Simulation summary

| Formula | Symmetry | System | Method | Result | experiment |
|---|---|---|---|---|---|
| TaRu₇ | Fm3̄m | - | r2SCAN | DOS near EF (about ±0.2 eV) 0.940 states/eV per atom | - |
| BaCuZn2 | Cmcm | +1.5% uniaxial strain along [100] | PBEsol | average volume per atom 22 Å³/atom | - |
| C₁₈H₁₀Cl₂O₂S₂ | P1̄ | at 0.5 GPa | GW (G0W0@HSE06) | calculated Eg^dir 3.248 eV | C18H10Cl2O2S2 (P-1) at ambient pressure: optical gap = 2.08 eV (295 K, optical spectroscopy) |
| BaSr2AlO4F | I4/mcm | -2.4% biaxial strain in the (110) plane | PBEsol+D3(BJ) | electron band mass 1.18 m0 | - |